First-principles data

Formula & Space group & Case & Functional & Result & lab value \\
\hline
BiVSe4 & P-6m2 & - & PBE+D3(BJ) & lattice parameter a 3.501 Å; cell length c 12.99 Å; theoretical density 6.934 g/cm³; ⟨dNN⟩ 2.713 Å; shortest Se–neighbor distance in the first coordination shell 2.540 Å; maximum first-shell bond length around selenium 2.886 Å & - \\
CrCTe & Pmn21 & +2% biaxial strain in the (010) plane & PBE & lattice parameter a 3.461 Å; unit-cell parameter b 4.631 Å; cell length c 5.905 Å; theoretical density 6.723 g/cm³; ⟨dNN⟩ 2.115 Å; shortest C–neighbor distance in the first coordination shell 2.080 Å & - \\
LaSbTe & P4/nmm & -1.6% (110) biaxial strain & PBE & lattice parameter a 4.402 Å; cell length c 9.488 Å; theoretical density 7.016 g/cm³; ⟨dNN⟩ 3.161 Å; shortest Te–neighbor distance in the first coordination shell 3.203 Å; maximum first-shell bond length around tellurium 3.339 Å & unstrained LaSbTe (P4/nmm): a = 4.44 Å \\
Nb2AlC MAX phase & P63/mmc & -1% biaxial strain in the (11-20) plane & PBEsol & lattice parameter a 3.072 Å; cell length c 13.71 Å; theoretical density 6.607 g/cm³; ⟨dNN⟩ 2.323 Å; shortest Nb–neighbor distance in the first coordination shell 2.155 Å; maximum first-shell bond length around niobium 2.167 Å & unstrained Nb2AlC (MAX phase, P63/mmc): a = 3.1, c = 13.8 Å; unstrained Nb2AlC (P63/mmc): density 6.44 g/cm³ (ceramic) \\
Zr6Fe7Zn16 & Fm-3m & - & PBE & lattice parameter a 12.13 Å & - \\
CuAl3 & Cmmm & - & PBE & lattice parameter a 5.492 Å; unit-cell parameter b 7.824 Å; cell length c 2.828 Å; theoretical density 3.950 g/cm³; ⟨dNN⟩ 2.746 Å; closest interatomic contact involving copper 2.746 Å & - \\
Fe12Ni8B6Sn3 & Fm-3m & - & PBE & lattice parameter a 10.74 Å & - \\
W2Mo3 & C2/m & +1% strain applied along the [001] axis & r2SCAN & lattice parameter a 13.00 Å; unit-cell parameter b 4.455 Å; cell length c 2.769 Å; theoretical density 13.72 g/cm³; ⟨dNN⟩ 2.732 Å; shortest Mo–neighbor distance in the first coordination shell 2.731 Å & - \\